tetragonal KN3 (space group I4/mcm) by optPBE-vdW -> V/N 16.7 Å³ per atom [measured: volume = 16.62 Å³/atom (diffraction)]
CoMn (space group Pm-3m) by DFT-HSE06 (remark: doubtful) -> V/N 14.0 Å³ per atom
Ag2SiS3 (space group Cc), -3% uniaxial strain along [010] by AM05 -> strain energy per atom 3.454 meV per atom, longitudinal stress in uniaxial tension (+) or compression (−) -1.699 GPa
B20 NiSi (space group P213) by HSEsol (remark: without LO-TO splitting) -> highest Γ-point phonon frequency 395 cm⁻¹ [measured: NiSi (Pnma): highest zone-centre phonon = 398 cm⁻¹ (film, Raman scattering at room temperature)]
ZrFe4Au (space group F-43m), -1.5% biaxial strain in the (001) plane by EAM (force field) (remark: without LO-TO splitting) -> highest Γ-point phonon frequency 429 cm⁻¹
Rb2AuBr (space group Fm-3m) by vdW-DF3-opt2 -> formation energy per atom -1.12 eV per atom
B2NP (space group P-4m2), +2.4% biaxial strain in the (001) plane, other dimensions held by rev-vdW-DF2 -> theoretical E_g 0.56 eV
Mg2PH (space group R-3m) by HSE12 -> theoretical E_g 2.92 eV
Li2MgZnN2 (space group R3m) by PET-OMat-S (machine-learned potential) -> isotropic shear modulus μ (Hill approximation) 79.49 GPa, Hill Young's modulus E_H 190.6 GPa, C11 206.8 GPa, C12 47.17 GPa, C13 62.91 GPa, C33 190.7 GPa
LaZnGe (space group P6/mmm) by DFT-PBEsol -> DOS within ~0.2 eV of E_F 0.664 states/eV per atom, isotropic shear modulus μ (Hill approximation) 33.54 GPa, Hill Young's modulus E_H 86.39 GPa, C11 121.7 GPa, C12 50.16 GPa, C13 51.46 GPa
CrSn2 (space group I4/mmm) by DFT-HSE06 -> V/N 18.2 Å³ per atom [measured: CrSn2 (Fddd): volume = 19.68 Å³/atom (diffraction)]
Cr2Mn (space group Cmcm), -0.8% biaxial strain in the (010) plane by CHGNet 0.3.0 (machine-learned potential) -> lowest zone-centre optic mode frequency (negative when imaginary) 35.02 cm⁻¹
PdRhCo3 (space group Cmmm) by DFT-PBEsol -> average bond length from Pd to its 12 closest atoms 2.647 angstrom
cubic Na3SbSe4 by DFT-r2SCAN -> V/N 26.2 Å³ per atom [measured: volume = 26.38 Å³/atom (diffraction)]
Ga4NPSbAs (space group I-4) by DFT-PBEsol -> V/N 19.6 Å³ per atom
TiPt2Se5Te (space group Cm), at 6 GPa by DFT (LDA) -> DOS within ~0.2 eV of E_F 0.216 states/eV per atom
CaLaCu2As2 (space group P-3m1), on the lattice of CaLaPd2As2 by DFT-PBEsol -> lowest zone-centre optic mode frequency (negative when imaginary) 85.88 cm⁻¹
Ni2Ag3 (space group R-3m), on the lattice of Pt2Ag3 by AM05 -> net magnetic moment μ 0.12 Bohr magnetons per atom
HfCuPtPd (space group Pmmm) by DFT-r2SCAN -> V/N 15.5 Å³ per atom
Pb3ZnS2Se2 (space group R3m) by PET-OMat-S (machine-learned potential) -> formation energy per atom -0.49 eV per atom
CrSe2 (space group P-3m1) by r²SCAN+rVV10 (remark: without LO-TO splitting) -> highest Γ-point phonon frequency 261 cm⁻¹
TiSiO4 (space group P2/c) by DFT-r2SCAN -> formation energy per atom -3.05 eV per atom
Sn3GeSi10 (space group R3m) by DFT-HSE06 -> theoretical E_g 0.56 eV
NiNb2O6 (space group C2/m) by RS-DDH -> net magnetic moment μ 0.22 Bohr magnetons per atom
Cd4S2SeTe (space group P-4m2) by DFT-r2SCAN -> formation energy per atom -0.72 eV per atom
ordered Ga0.4Sc0.6N (space group R3m) by DFT-HSE06 -> theoretical E_g 3.34 eV
chalcopyrite CuInSe2 (space group I-42d) by DFT-r2SCAN -> formation energy per atom -0.56 eV per atom [measured: formation enthalpy = -200 kJ/mol]
Lu4Pt4AlGa (space group C2/m) by DFT-PBEsol -> formation energy per atom -1.11 eV per atom
LaCu2Si (space group R-3m), on the lattice of LaNi2Si by rVV10 -> DOS within ~0.2 eV of E_F 0.583 states/eV per atom, average band velocity magnitude at E_F 4.780 10⁵ m/s
SrPdZnGa2 (space group I-4m2) by rVV10 -> V/N 21.3 Å³ per atom
Au2Ga2S3Se (space group C2), on the lattice of Ag2Ga2S3Se by HISS -> theoretical minimum direct energy gap 2.052 eV
Mg2AlBiO6 (space group R3) by DFT-PBEsol -> ε_s 12.8